First-principles data

With r2SCAN, we obtain for C-type AlP3O9 [Cc] a magnetic moment per atom of 0.00 μB/atom. Calculations on IrAsSe [P2₁] with r²SCAN+rVV10 yield a heat of formation of -0.61 eV/atom. With r2SCAN, we obtain for BeK₂F₄ [Pnma] a density of 2.70 g/cc, a formation energy with respect to competing phases of -32 meV atom⁻¹ and a cohesive energy (E_coh) of 4.61 eV/atom. With r²SCAN+rVV10, we obtain for Ag2HgGeTeSe3 [Cm] a modulus of elasticity in shear of 13 GPa and a modulus of elasticity of 34 GPa. With r2SCAN, we obtain for KSr₃Ge₂Ta₂O₁₂ [Pn-3m] (remark: the magnetic order is undecided) a maximum on-site magnetic moment of 0.20 μ_B, a volume magnetization μ0M of 0.05 T, an absolute DOS spin polarization at EF of 97 % and a lowest energy among non-FM spin configurations, referenced to FM of 3 meV per magnetic atom. Calculations on CdTi₂N [C2/m] with r2SCAN yield a formation energy with respect to competing phases of 6 meV atom⁻¹ and a density of states at the Fermi level of 0.37 per eV per atom. With r²SCAN+rVV10, we obtain for AgLiKSbSe₂S₂(100) [C2] an E_surf of 0.31 J/m². Calculations on RbCuO₄H₄ [C2/m] with r²SCAN+rVV10 yield a heat of formation of -1.12 eV/atom. Calculations on Li2Ti4N5 [P-3m1] with r2SCAN yield a heat of formation of -1.62 eV/atom. Calculations on Ga₃Hf₆Ge₅Si₂Te₂ [I-4m2] with r²SCAN+rVV10 yield a density of 9.69 g/cc, a cohesive energy (E_coh) of 5.28 eV/atom and a density of states at the Fermi level of 0.285 per eV per atom. With r2SCAN, we obtain for Co₃Mn₅B₃₂ [P2/m] a modulus of elasticity in shear of 220 GPa and a modulus of elasticity of 521 GPa. With r2SCAN, we obtain for RhCaTe₃ [P2₁/c] a density of 6.10 g/cc, a formation energy with respect to competing phases of 123 meV atom⁻¹, a cohesive energy (E_coh) of 3.79 eV/atom and a density of states at the Fermi level of 0.35 per eV per atom. Calculations on ReCu₁₆B₁₅S₃₂ [P-4] with r²SCANh yield a heat of formation of -0.45 eV/atom. Calculations on HgMg₁₁B₁₈O₃₉ [P3m1] with r2SCAN yield a modulus of elasticity in shear of 89 GPa and a modulus of elasticity of 228 GPa. With r2SCAN, we obtain for In₄Au₁₁AgPd₂₀Ti₄ [P2] a density of 13.08 g/cc, a formation energy with respect to competing phases of 17 meV atom⁻¹, a cohesive energy (E_coh) of 4.22 eV/atom and a density of states at the Fermi level of 0.17 per eV per atom. With the study of a defect (r²SCAN, against HSE06's band edges, with one trapped carrier's self-interaction removed), we obtain for As on Se's site in CsBeScSe3 [Cmcm] a defect formation energy (DFE) with EF at the center of the band gap, under defect-favoring growth conditions of 0.43 eV. Calculations on Ti₃Pr₂O₉ [Imma] with r2SCAN yield a heat of formation of -3.49 eV/atom. Calculations on FeZrSi [Pnma] with PBEsol yield a magnetic moment per atom of 0.00 μB/atom. With r²SCAN+DMFT at 600 K with a fixed double counting, paramagnetic, we obtain for TiFeCo2 [P4/mmm] (double counting: fixed, kelvin: 600) a gap in the paramagnetic DMFT spectral function of 0.0 eV, a largest long-lived local moment along one axis in paramagnetic DMFT of 2.42 μ_B and a maximum instantaneous local moment along a single axis (DMFT) of 2.68 μ_B. With r²SCAN+rVV10, we obtain for Sc₂S₃ [Fddd] a volume of 21.1 Å^3/atom. With HSE06, we obtain for LaB₅C₃NH₃ [Cm] a calculated electronic band gap of 1.20 eV. With r2SCAN, we obtain for ZnZr6N3 [P21/m] a modulus of elasticity in shear of 83 GPa and a modulus of elasticity of 210 GPa. With r2SCAN, we obtain for Be₃ZnTe₄(230) [Pmn2₁] an ionization potential (IP) of 5.55 eV. Calculations on HgSe₃ [C2] with r²SCAN+rVV10 yield a volume of 26.4 Å^3/atom. Calculations on Sn₅Mg₂Te₈(0001) [P-3m1] with r2SCAN yield an E_surf of 0.04 J/m². Calculations on Ga₃Ni₃Ge₄ [Im-3m] with r2SCAN yield a heat of formation of -0.13 eV/atom. With r²SCAN+U+rVV10, we obtain for the (211) surface of PbCu2O4 [I41/a] an E_surf of 1.30 J/m². With r2SCAN, we obtain for Sn3WO6 [R-3m] a heat of formation of -1.63 eV/atom. With r²SCAN+U, we obtain for a neutral O vacancy in NaCrGe2O6 [C2/c] a vacancy-induced change in total magnetic moment of 0.00 μ_B. Calculations on InCs₂BTe₅ [P-1] with r²SCAN+rVV10 yield a modulus of elasticity in shear of 7 GPa and a modulus of elasticity of 17 GPa. In the lab, Cs2C2O4 (P21/c) shows a volume of 19.46 Å³/atom (diffraction). With r2SCAN, we obtain for Cs₂C₂O₄ [Pbam] a volume of 18.7 Å^3/atom. Calculations on ScTh₂C₂As [P6₃/mmc] with r2SCAN yield a volume of 20.1 Å^3/atom.